WC predicts that AgSbF4 (P4/mmm) has a V/N of 14.6 Å³/atom.

HSE06 predicts that a nanosheet of MoCu2Br6 has a calculated maximum gap around the Fermi energy of 0.713 eV, a calculated highest occupied to lowest unoccupied eigenvalue gap of 0.615 eV and a largest on-site spin moment of 1.689 μ_B.

r2SCAN+rVV10+SOC predicts that NiZrMg14 (P-6m2) has a N(E) within ~0.4 eV of E_F of 0.460 states/eV per atom.

r2SCAN gives the (001) CuCd2P2O8 surface (P-1) (19.5 Å thick) an ionization energy of 6.63 eV.

HSE06 gives the (10-10) ZnCd5S2Se4 surface (P31m) (12.6 Å thick) a calculated lowest direct band-gap energy E_dir of 2.393 eV.

r2SCAN+SOC gives the (110) GaCuY2 surface (P4/mmm) (9.7 Å thick) a vacuum work function of 3.48 eV.

PBEsol predicts that PtPd4Ag3Au (Imm2) has a N(E) within ~0.4 eV of E_F of 0.737 states/eV per atom and an energy of mixing ΔE_mix (reference states: PtPd4Ag4 and PtPd4Au4, both in space group I4/mmm) of -6.966 meV/atom.

PBEsol gives the (11-20) GePbC surface (P-3m1) (5.8 Å thick) a vacuum work function of 4.58 eV.

TASK gives the (11-20) WC-type hafnium monosulfide surface (6.7 Å thick) an electron affinity of 2.62 eV.

r2SCAN+D3(BJ) gives a sheet of InGa3Se3S (Pm) (1 layer) (remark: doubtful) an electron affinity of 3.89 eV.

r2SCAN+D3(BJ) gives a neutral O_i center in TeSe2 (C2) (24-atom simulation cell, Te-rich chemical potentials) a ΔE_f of -0.25 eV.

SCAN gives a neutral Zr vacancy in ZrPd2Si2 (I4/mmm) (25-atom cell) a N(E) within ~0.4 eV of E_F of 0.534 states/eV per atom.

r2SCAN gives a F_C center in Al2Nb3C (P4_132) (substitution level 1/4) a ΔE_sub of -0.63 eV.

HSE06 predicts that the (010) GaInS2 surface (P2_1/m) (9.2 Å thick) has a calculated lowest direct band-gap energy E_dir of 2.208 eV.

WC gives the (010) surface of Sr3SSe2 (Immm) (9.2 Å film) an electron affinity of 1.70 eV.

As measured, SrSiO3 (C2/c) has a volume of 14.87 Å³/atom (293 K, diffraction). HSE06 predicts that strontium metasilicate (R-3m) has a V/N of 10.7 Å³/atom.

r2SCAN+SOC predicts that a nanosheet of TaZrHfS6 (P312) (layer count 2) has a N(E) within ~0.2 eV of E_F of 0.405 states/eV per atom.

HSE06 gives ZnCsAs (P-6m2) an electron effective mass of 0.10 m0.

LDA gives a neutral H_i center in GaMnLa3S7 (P6_3) (24-atom simulation cell, with respect to the elemental phases) (remark: not the ground state; doubtful: it includes the strain energy of another functional's geometry) a ΔE_f of 1.03 eV.

PBEsol predicts that Ti2Ge (P4/nmm) has a V/N of 15.8 Å³/atom.

HSE06 predicts that a Cd_Cu center in CuLuSrSe3 (Cmcm) (substitution level 1/6) has a calculated maximum gap around the Fermi energy of 1.957 eV and a calculated highest occupied to lowest unoccupied eigenvalue gap of 0.000 eV.

r2SCAN+D4 gives a neutral v_O center (site 3 of 4) in ZnCdMg6O8 (C2/m) (32-atom simulation cell, with respect to the elemental phases) a ΔE_f of 4.94 eV.

PBEsol predicts that the (10-11) Co2CdF6 surface (P-31m) (13.2 Å thick) has a largest on-site spin moment of 2.613 μ_B.

r2SCAN gives the (001) SnNiLaSi surface (Cmcm) (8.6 Å thick) a surface formation energy of 1.04 J m⁻².

optB86b-vdW predicts that the (11-20) iridium monoboride surface (P-6m2) (10.6 Å thick) has a N(E) within ~0.2 eV of E_F of 0.470 states/eV per atom.

rVV10 gives a nanosheet of SnMnSe4 (P2/m) (layer count 2) a calculated energy gap of 0.00 eV.

r2SCAN predicts that a (001) film of MgAs2 (about 8 Å thick, with P for the outermost As) has an ionization energy of 4.68 eV.

HSEsol gives a neutral S_i center in Y2SiS (I4_1/amd) (32-atom supercell) a N(E) within ~0.4 eV of E_F of 0.171 states/eV per atom.

LDA gives a neutral Ru-on-Co antisite in RuCoGaSi (F-43m) (32-atom cell) a N(E) within ~0.4 eV of E_F of 0.371 states/eV per atom.

PBEsol gives a Ge_Nb center in Nb2Cu3O8 (P-1) (substitution level 1/4) (remark: not the ground state) a ΔE_sub of 4.62 eV.

PBEsol gives a Ta_W center (12-fold site) in β-tungsten (substitution level 1/32) a ΔE_sub of 0.10 eV.

MS-PBEl gives FeSeO3F (P2_1/c) (remark: not the ground state) a largest on-site spin moment of 4.160 μ_B.